Calculated properties

With DFT-r2SCAN, we obtain for U₃O₈ (Cmmm) a volume of 15 Å³/atom. As measured, U3O8 (C222) has a volume of 15.08 Å³/atom (diffraction).
Calculations on RhSbO4 (P21/c) with DFT-r2SCAN yield a volume of 11 Å³/atom.